At the HSE06+D3 level, Hf2SnC MAX phase in P63/mmc shows a ΔHf of -0.95 eV/atom.

According to rVV10, LaPdBi in F-43m has an effective isotropic shear modulus μ of 30.0 GPa, a polycrystalline Young's modulus E of 78.6 GPa, a Poisson coefficient ν in the isotropic approximation of 0.311, a C11 of 118 GPa, a C12 of 45.1 GPa and a C13 of 45.1 GPa. In the lab, LaPdBi (F-43m) shows a Young's modulus of 83 GPa (half-Heusler, polycrystal, spark plasma sintered, PEM).

According to revPBE+D3, rock-salt CsF has a ΔHf of -2.68 eV/atom. In experiments on it, the formation enthalpy is -553.5 kJ/mol (cubic, 298 K).

At the r²SCANh level, Ce3Ga3Ge2O10S3 in No. 190 shows a ΔHf of -2.43 eV/atom.

At the rev-vdW-DF2 level, hcp Dy in P63/mmc shows a longitudinal velocity of sound of 2.94 km s⁻¹, a transverse elastic wave velocity of 1.70 km s⁻¹ and a Debye temperature of 179 K. As measured, it has a longitudinal speed of sound of 3.07 km/s, a transverse speed of sound of 1.7 km/s and a Debye temperature of 160 K (hcp, 298 K, diffraction, X-ray Debye-Waller factors).

According to DFT-LDA, B2 MgAg in Pm-3m has a ΔHf of -0.27 eV/atom. In the lab, MgAg (Pm-3m) shows a formation enthalpy of -9.2 kcal/mol (298 K).

At the r²SCAN+D3 level, rutile NiF2 (remark: in its own antiferromagnetic order) shows a total magnetic moment per atom of 0.00 μ_B/atom.

At the r²SCAN+D4 level, KTaO3 in Pm-3m (remark: without LO-TO splitting) shows an ω_max(Γ) of 535 cm⁻¹. As measured, KTaO3 (Pm-3m) has a highest zone-centre phonon of 546 cm⁻¹ (single crystal, 300 K, hyper-Raman scattering).

According to B3LYP, rock-salt LaP (r²SCAN-relaxed geometry) has a computed E_gap of 0.70 eV.

At the HSEsol level, spinel CoCr2O4 shows a total magnetic moment per atom of 0.43 μ_B/atom. In experiments on it, the saturation moment per atom is 0.0257 μB (spinel, 4 K).

At the DFT (PBE) level, montebrasite (LiAl(PO4)(OH)) shows a unit-cell edge length a of 5.083 Å, a lattice parameter b of 5.258 Å, a cell length c of 7.125 Å, a lattice angle α of 106.53 °, an angle between the a and c axes of 109.15 ° and a γ of 98.06 °. In the lab, LiAl(PO4)(OH) (P-1) shows a = 5.18, b = 7.15, c = 5.04 Å (triclinic montebrasite, structure determination from earlier work, on the paper's own axes).

According to hybrid DFT (HSE06), Na5Al3F14 in No. 128 has a unit-cell edge length a of 7.042 Å and a cell length c of 10.448 Å. Measurements on Na5Al3F14 (P4/mnc) find a = 7.019, c = 10.41 Å (chiolite).

At the HSEsol level, Cs2TeI6 in Fm-3m shows a computed E_gap of 1.80 eV. In the lab, it shows an optical gap of 1.59 eV (approximate, UV-visible diffuse reflectance).

According to r²SCAN0, zircon GdVO4 has a B0 of 140 GPa. Experimentally, it has a bulk modulus of 114.6 GPa (powder, ultrasonic measurements).

At the revTPSS level, AlBr3 in P21/c (remark: it relaxed far from the starting structure) shows a computed smallest direct band-gap energy Eg,dir of 4.87 eV.

According to hybrid DFT (HSE06), ZrO2 in P42/nmc has a ΔHf of -3.57 eV/atom. As measured, ZrO2 (baddeleyite, P21/c) has a formation enthalpy of -1100.6 kJ/mol.

According to r²SCAN+rVV10, Cr3B4 in No. 71 has a ΔHf of -0.40 eV/atom. In the lab, it shows a formation enthalpy of -281.2 kJ/mol (orthorhombic, 298 K).

According to DFT (PBE), orthorhombic PdSe2 (remark: the highest of several in any direction) has a νLO(Γ) of 246 cm⁻¹.

At the DFT-LDA level, BaCuSF in No. 129 shows an atomic volume of 17.6 Å^3/atom.

At the r²SCANh level, CsYTe3O8 in No. 148 shows a unit-cell edge length a of 7.314 Å and a cell length c of 29.103 Å. When it is measured, a = 7.377, c = 28.933 Å (298 K, diffraction).

According to PBE0, alpha-GaTe has a unit-cell edge length a of 18.723 Å, a lattice parameter b of 4.105 Å, a cell length c of 11.020 Å and an angle between the a and c axes of 109.32 °. Experimentally, it has a = 17.404, b = 4.077, c = 10.456 Å (on the paper's own axes).

According to vdW-DF-cx, TmAu2 in No. 139 has a unit-cell edge length a of 3.640 Å and a cell length c of 8.879 Å. In experiments on it, a = 3.644, c = 8.896 Å (diffraction).

According to revPBE+D3, Fe2CoGa in F-43m has a total magnetic moment per atom of 1.27 μ_B/atom. Measurements on Fe2CoGa (L2_1, Fm-3m) find a saturation moment per atom of 1.27 μB.

According to AM05, LaAu2Ge2 in No. 139 has a unit-cell edge length a of 4.413 Å and a cell length c of 10.444 Å. As measured, it has a = 4.422, c = 10.45 Å (ThCr2Si2-type tetragonal, 300 K, powder XRD).